Simulation summary

At the DFT-r2SCAN level, rhombohedral Rh2CoCuAl4 (space group R-3m, #166) shows an E_f of -0.73 eV/atom.
According to DFT-PBEsol, AgCu2In4 (space group R-3m) has an E_f of 0.01 eV/atom.
According to DFT-PBEsol, Sc5In3 (space group C2/m) has an E_f of -0.40 eV/atom.
At the rSCAN level, monoclinic SrScAgTe3 (space group P21/m, #11) (remark: doubtful: it includes the strain energy of another functional's geometry) shows an E_f of -1.30 eV/atom.
At the DFT-PBEsol level, tetragonal MnCoIn (space group I4mm, #107) shows an E_f of 0.11 eV/atom.
According to vdW-DF2, Cu4CdHgSn2Se4Te4 (space group Amm2) (remark: doubtful: it includes the strain energy of another functional's geometry) has an E_f of -0.17 eV/atom.
According to DFT (LDA), orthorhombic YTaO4 (space group Cmc21, #36) (remark: doubtful: it includes the strain energy of another functional's geometry) has an E_f of -3.74 eV/atom. Measurements on YTaO4 (M' monoclinic, P2/c) find a formation enthalpy of -2067 kJ/mol (powder, 298 K, oxide melt solution calorimetry with literature oxide enthalpies).
At the PET-MAD-S 1.6 (machine-learned potential) level, monoclinic ZnBe2S3 (space group Cc, #9) shows an E_f of -1.17 eV/atom.
At the DFT-r2SCAN level, tetragonal LiLa2AuO2S2 (space group P-4m2, #115) shows an E_f of -2.46 eV/atom.
According to DFT-PBEsol, orthorhombic Zr3SiAs (space group Cmcm, #63) has an E_f of -0.82 eV/atom.
According to PET-OMat-S (machine-learned potential), rhombohedral Mg2Hg2SSe3 (space group R3m, #160) has an E_f of -0.71 eV/atom.
According to DFT-PBEsol, monoclinic Zr4NiPtGe2Si2 (space group Cm, #8) has an E_f of -1.00 eV/atom.